[LDA] IrPt2PdSi4 [Pm]: average volume per atom = 14 Å3/atom
[PET-OMat-S (machine-learned potential)] tetragonal Na2MnSnSe4 [#82], -1.2% uniaxial strain along [001] (remark: doubtful: it relaxed to a cell whose proportions differ from the given one's by over 8%): average volume per atom = 30 Å3/atom
[WC] gamma-MoC [P-6m2]: average volume per atom = 10 Å3/atom
[GGA-PBEsol] monoclinic MgSc2Se2S2 [#5]: average volume per atom = 27 Å3/atom
[HSE] CsRb3P2Br10 [Pmm2]: average volume per atom = 38 Å3/atom
[GGA-PBEsol] hexagonal YPo [#194]: average volume per atom = 31 Å3/atom; vs lab value: YPo (Fm-3m): volume = 30.53 Å³/atom (diffraction)
[PET-MAD-S 1.6 (machine-learned potential)] rhombohedral ordered SnS0.4Se0.2Te0.4 [#166]: average volume per atom = 28 Å3/atom
[r²SCAN] Ni5AgSn2 [R3m], at 2 GPa: average volume per atom = 13 Å3/atom
[r²SCAN] D024 TiPt3, +1.5% biaxial strain in the (10-10) plane: average volume per atom = 15 Å3/atom; vs lab value: unstrained TiPt3 (P-3m1): volume = 14.61 Å³/atom (diffraction)
[rVV10] monoclinic C10H24N2NiO6 [#5], at 3 GPa: average volume per atom = 7 Å3/atom; vs lab value: C10H24N2NiO6 (C2) at ambient pressure: volume = 8.98 Å³/atom (293 K, diffraction)
[GGA-PBEsol] orthorhombic K2SI3Br3 [#42]: average volume per atom = 33 Å3/atom
[GGA-PBEsol] triclinic Cd2Zn2Hg2S3Se3 [#1]: average volume per atom = 25 Å3/atom
[GGA-PBEsol] hexagonal TiIrGe [#189]: average volume per atom = 15 Å3/atom
[r²SCAN] Si5GeC4 [Imm2], +2% uniaxial strain along [100]: average volume per atom = 12 Å3/atom
[GGA-PBEsol] trigonal Sr3Mg2Cu2As4 [#164]: average volume per atom = 23 Å3/atom
[GGA-PBEsol] orthorhombic TiTe [#63]: average volume per atom = 20 Å3/atom; vs lab value: TiTe (P63/mmc): volume = 20.34 Å³/atom (diffraction)
[r2SCAN+rVV10] ScBi2S4 [R-3m]: average volume per atom = 24 Å3/atom
[MEAM (force field)] NiTi [P-3]: average volume per atom = 13 Å3/atom; vs lab value: volume = 13.66 Å³/atom (diffraction)
[GGA-PBEsol] monoclinic Sr2TeSeV4O16 [#12], at 6 GPa: average volume per atom = 13 Å3/atom
[mBEEF] hexagonal Mo4AlGeC2 [#187]: average volume per atom = 13 Å3/atom
[MACE-MPA-0 (machine-learned potential)] tetragonal Mo2CrPdN [#123]: average volume per atom = 13 Å3/atom
[AM05] tetragonal CdSnZn2Te4 [#82]: average volume per atom = 34 Å3/atom
[r²SCAN] Cs3PbSb3 [Cm]: average volume per atom = 46 Å3/atom
[r2SCAN0] rhombohedral MgLa2HfO6 [#148]: average volume per atom = 13 Å3/atom
[rVV10] B2 CoSi, spins alternating (111) planes: average volume per atom = 11 Å3/atom
[r²SCAN] rhombohedral Sr3Rh7Cu2 [#166]: average volume per atom = 18 Å3/atom
[vdW-DF] α-N [#205]: average volume per atom = 20 Å3/atom
[LDA] tetragonal Sr3Zn [#123]: average volume per atom = 35 Å3/atom
[PET-OMAD-S (machine-learned potential)] trigonal Nb2WSi3C6 [#156], +1% uniaxial strain along [1-100]: average volume per atom = 12 Å3/atom
[SevenNet-0 (machine-learned potential)] tetragonal BiTaO4 [#115]: average volume per atom = 13 Å3/atom; vs lab value: BiTaO4 (Pnna): volume = 13.72 Å³/atom (diffraction)
[r2SCAN+rVV10] WRh7 [Fm-3m]: average volume per atom = 14 Å3/atom
[vdW-DF3-opt1] hexagonal Y3NiZn2Al3 [#189], +1% uniaxial strain along [0001]: average volume per atom = 19 Å3/atom